r2SCAN predicts that NbMnAl (P-62m) has a maximum on-site magnetic moment of 3.36 μB, a spontaneous magnetization of 0.62 T, a magnitude of the spin polarization at the Fermi level of 53 % and an energy of the lowest non-ferromagnetic order relative to the ferromagnetic state of 44 meV per magnetic atom.
r2SCAN predicts that YRuSi (Pnma) has a mean atomic volume of 17.9 Å^3/atom.
r2SCAN predicts that EuVHO2 (P4/mmm) has a magnetic moment per atom of 0.00 Bohr magnetons per atom.
PBE gives fluorite calcium fluoride an enthalpy of formation of -3.92 eV atom⁻¹. In experiments on it, the formation enthalpy is -1228 kJ/mol (cubic).
PBEsol gives La5Ni2Sn (I4/mcm) a D_calc of 7.21 g cm⁻³ and a density of states at the Fermi level of 0.85 per eV per atom.
PBE predicts that MnRu4Si3 (P4/mmm) has a mean atomic volume of 12.8 Å^3/atom.
r2SCAN predicts that RbKMg2F6 (Fm-3m) has a calculated band-gap energy of 8.32 eV.
rev-vdW-DF2 gives PtS-type platinum(II) oxide a mean atomic volume of 13.0 Å^3/atom. In the lab, it shows a volume of 12.34 Å³/atom (diffraction).
r2SCAN gives U3CS (P3m1) (remark: the magnetic order is undecided) a maximum on-site magnetic moment of 1.90 μB, a spontaneous magnetization of 0.00 T, a magnitude of the spin polarization at the Fermi level of 0.0 % and an energy of the lowest non-ferromagnetic order relative to the ferromagnetic state of -1.5 meV per magnetic atom.
r2SCAN gives U2Fe3Si5 (Ibam) an enthalpy of formation of -0.42 eV atom⁻¹.
r2SCAN+rVV10 gives TlAuCl2 (Pnma) a mean atomic volume of 26.7 Å^3/atom.
r2SCAN+U gives NaV2O5 (Cmcm) a calculated Eg (direct) of 0.79 eV. As measured, NaV2O5 (Pmmn) has an optical gap of 0.9 eV (single crystal, 300 K, ellipsometry).
r2SCAN predicts that Re2SiC2 (I4/mmm) has an enthalpy of formation of 0.57 eV atom⁻¹.
HSEsol gives CaAg4SnTe4 (P4mm) a calculated Eg (direct) of 0.54 eV, a D_calc of 7.13 g cm⁻³ and a formation energy with respect to competing phases of 25 meV per atom.
PBE predicts that Sr2Cu2S3 (R-3m) (no spin) has an enthalpy of formation of -1.26 eV atom⁻¹.
r2SCAN+U predicts that CaPdF6 (R-3) has a magnetic moment per atom of 0.00 Bohr magnetons per atom.